Calculated properties

Compound	Space group	System	Functional	Remark	Result	expt.
MgZn2In2Se6	P1, #1	biaxially strained by +1% in the (100) plane	DFT-HSE06	-	computed minimum direct energy gap 1.930 eV; strain energy Es 1.137 meV atom⁻¹; avg. in-plane stress (+ = tension) 0.669 GPa	-
AlBAs2	P-4m2, #115	-	PET-OMat-S (machine-learned potential)	-	lowest zone-center optical phonon frequency (negative if imaginary) 79.10 1/cm	-
MnBeZn2O4	I-42m	-	DFT-r2SCAN	-	volume per atom 10.6 Å³ per atom	-
Al5P2As3	Cm	at 6 GPa	DFT-HSE06	-	volume per atom 20.6 Å³ per atom	-
Sr3V2O8	R-3m, #166	biaxially strained by +3% in the (10-10) plane	DFT-PBEsol	-	volume per atom 14.2 Å³ per atom	unstrained Sr3V2O8 (R-3m): volume = 14.10 Å³/atom (diffraction)
Na2In2S3Se	C2, #5	-	DFT-PBEsol	-	S-wave velocity of the polycrystalline material 1.549 km s⁻¹; θD from elastic constants 173.0 K	-
BaSrZr2O6	P-6m2, #187	-	N12-SX	doubtful: it includes the strain energy of another functional's geometry	mixing energy relative to BaZrO3 and SrZrO3 in the P63/mmc structure 4.600 meV atom⁻¹	-
BaCdO2	P3_121, #152	-	PBEsol0+SOC	-	computed minimum direct energy gap 3.727 eV; Hill-averaged shear modulus GH 20.10 GPa; E_VRH 55.77 GPa; elastic stiffness constant C11 117.1 GPa; elastic stiffness constant C12 81.57 GPa; elastic stiffness constant C13 61.61 GPa	-
Y2CuAgC	P4/mmm, #123	-	MACE-MPA-0 (machine-learned potential)	-	Hill-averaged shear modulus GH 36.21 GPa; E_VRH 93.66 GPa; elastic stiffness constant C11 133.5 GPa; elastic stiffness constant C12 41.07 GPa; elastic stiffness constant C13 43.07 GPa; elastic stiffness constant C33 160.6 GPa	-
Ni2B	I4/mcm	-1.2% uniaxial strain along [001]	DFT-r2SCAN	-	a-axis length 4.944 Å; cell length c 4.163 Å; density 8.367 g/cm3; mean nearest-neighbour distance 2.103 Å; shortest center-to-vertex distance in the Ni coordination polyhedron 2.114 Å; distance from nickel to the furthest atom in its first coordination sphere 2.663 Å	unstrained Ni2B (CuAl2 type, I4/mcm): a = 4.989, c = 4.246 Å (X-ray powder diffraction); unstrained Ni2B (I4/mcm): density = 7.9 g/cm³ (298 K)
Ba2Sr2Bi2O	I4/mmm, #139	-	DFT (LDA)	-	effective mass of electrons 0.16 m_0	-
RbTcF6	Fm-3m, #225	biaxially strained by +2% in the (110) plane	DFT-r2SCAN	-	density 2.369 g/cm3; mean nearest-neighbour distance 1.991 Å; shortest center-to-vertex distance in the Rb coordination polyhedron 2.800 Å; distance from rubidium to the furthest atom in its first coordination sphere 2.896 Å; lattice strain Δd/d0 of the (110) planes -2.118 %	-
Rh3Ir	Pm-3m, #221	-1.5% strain applied along the [001] axis	DFT-r2SCAN	without LO-TO splitting	highest optical phonon frequency at Γ 234 1/cm	-
Ca4N2HCl	R-3m, #166	-	DFT-HSE06	-	computed minimum direct energy gap 3.231 eV	-
In7PAs6	R3m, #160	-2% strain applied along the [11-20] axis	DFT-r2SCAN	-	lowest zone-center optical phonon frequency (negative if imaginary) 25.36 1/cm	-
CrSiTe3	R-3	-	DFT (LDA)	-	net spin moment 0.60 μB/atom	saturation moment per atom = 0.572 μB (single crystal, 2 K, SQUID magnetometry)
Zr2CAs	P6_3/mmc, #194	keeping the Ti2CAs lattice	DFT-r2SCAN	-	computed bandgap energy 0.00 eV	-
Au2AgZn	P4/mmm	at 9 GPa	MS-B86bl	-	volume per atom 15.4 Å³ per atom	-
monoclinic As2Te3	-	-	DFT (LDA)	without LO-TO splitting	highest optical phonon frequency at Γ 193 1/cm	highest zone-centre phonon = 200 cm⁻¹ (alpha, monoclinic, powder, 300 K, Raman spectroscopy)
Pb3HgSn2Te6	Amm2	-	rev-vdW-DF2	-	formation energy per atom -0.31 eV atom⁻¹	-
LaZrCo2Ga2	P-3m1, #164	-	MACE-MPA-0 (machine-learned potential)	-	volume per atom 19.0 Å³ per atom	-
MgZnSn2As4	I-4, #82	-	DFT-PBEsol	-	volume per atom 26.2 Å³ per atom	-
GdPt5Al2	I4/mmm	-	PET-OMat-S (machine-learned potential)	-	volume per atom 16.3 Å³ per atom	-
FeCo2Ge	P4/mmm, #123	-	DFT-HSE06	-	computed bandgap energy 0.00 eV	-
C2H3AgClN	P21/m	-	r2SCAN+D3(BJ)	-	a-axis length 3.761 Å; b 6.225 Å; cell length c 9.082 Å; density 2.899 g/cm3; mean nearest-neighbour distance 1.387 Å; conventional-cell β 96.66 °	-
LaCoAl	C2/m, #12	-	DFT-HSE06	doubtful: it includes the strain energy of another functional's geometry	formation energy per atom -0.22 eV atom⁻¹	-
ZnSiN2	I-42d, #122	biaxially strained by +1% in the (110) plane	HISS	-	computed bandgap energy 5.31 eV	-
Sc3AsS2	P-3m1, #164	-	PET-OMat-S (machine-learned potential)	without LO-TO splitting	highest optical phonon frequency at Γ 296 1/cm	-
Ca2HfTaSb4	P2/m	-	HSEsol	-	computed bandgap energy 0.00 eV	-
Ba2N2Cl	C2/c, #15	-	r2SCAN+SOC	doubtful: it includes the strain energy of another functional's geometry	formation energy per atom -1.44 eV atom⁻¹	-
Nb3Ir5	Amm2, #38	-	MS2	doubtful: it includes the strain energy of another functional's geometry	formation energy per atom -0.50 eV atom⁻¹	-
AgNO3	R-3c, #167	-	HSEsol	-	volume per atom 13.0 Å³ per atom	AgNO3 (Pbca): volume = 12.97 Å³/atom (diffraction)